Simulation summary

| Formula | Symmetry | Functional | Remark | Formation energy [eV per atom] | measured |
|---|---|---|---|---|---|
| Mg2NbPd3 | P4/mmm | PBEsol | - | -0.6 | - |
| MnNi2O6 | P-31m | rVV10 | - | -1.2 | - |
| LuNi4Ge | F-43m | PBEsol | - | -0.4 | - |
| Ba4PbTeSe4 | I4/m | PET-OMAD-S (machine-learned potential) | - | -1.7 | - |
| Ti2Ag | I4/mmm | rVV10 | - | -0.1 | formation enthalpy = -6.901 kJ/mol (powder, direct synthesis calorimetry) |
| Nb4Rh4Ga2BiSb | I-4 | HSE06 | - | -0.6 | - |
| LaRhGe | I4_1md | vdW-DF-cx | doubtful: it includes the strain energy of another functional's geometry | -0.8 | - |
| HgTlAs3O6 | R3 | PBEsol | - | -1.0 | - |
| BaLiCuSi | R3m | r2SCAN | - | -0.3 | - |
| MgHfPd2 | Fm-3m | RPA@r2SCAN | - | -0.7 | - |
| TaWGe2Si2 | Cmmm | LAK | - | 0.0 | - |
| BaAg2Te2 | I4/mmm | HSE06 | - | -0.9 | - |
| Cu3Zn2Al | Cmmm | PBEsol+D3(BJ) | doubtful: it includes the strain energy of another functional's geometry | -0.2 | - |
| PbBiO2F | P2_1/m | PBEsol+D3 | doubtful: it includes the strain energy of another functional's geometry | -1.6 | - |
| Li4CuNBrCl | Imm2 | HSE06 | - | -1.1 | - |
| NaYSeTe | R3m | PET-MAD-S 1.6+D3(BJ) (machine-learned potential) | - | -1.8 | - |
| Hf2IrNi3 | R-3m | optB88-vdW | doubtful: it includes the strain energy of another functional's geometry | -0.6 | - |
| Y3IrZn2 | P4/mmm | MACE-MPA-0 (machine-learned potential) | - | -0.5 | - |
| AgAl5 | P1 | HSE06 | doubtful: it includes the strain energy of another functional's geometry | 0.1 | - |
| HfSnSe2Te2 | P3m1 | rVV10 | - | -0.6 | - |
| LiRuF6 | R-3 | MS2 | doubtful: it includes the strain energy of another functional's geometry | -2.0 | - |
| CdHgZn4Se2Te4 | P2 | WC | doubtful: it includes the strain energy of another functional's geometry | -0.3 | - |
| Ag5In | P-62m | HSE06 | - | -0.1 | - |
| ordered In0.5Al0.5Te | Cm | rVV10 | - | -0.4 | - |
| MgHfN2 | I41/amd | HSE06 | - | -1.5 | - |
| Si2Sb2Te5Se | P1 | r2SCAN+D3(BJ) | - | -0.2 | - |
| Ti4AuAg | P4/mmm | r2SCAN | - | -0.2 | - |
| ordered Na0.5Li1.5O | Pn-3m | PBEsol+D3(BJ) | - | -1.7 | - |
| Y4CSeS2 | P2/m | HSE06 | doubtful: it includes the strain energy of another functional's geometry | -1.8 | - |
| chalcopyrite magnesium silicon arsenide | I-42d | r2SCAN+rVV10 | - | -0.4 | - |
| Hf5Ru3 | P4/mmm | LDA | - | -0.6 | - |
| RbSc2F7 | Cmmm | r2SCAN | - | -4.1 | - |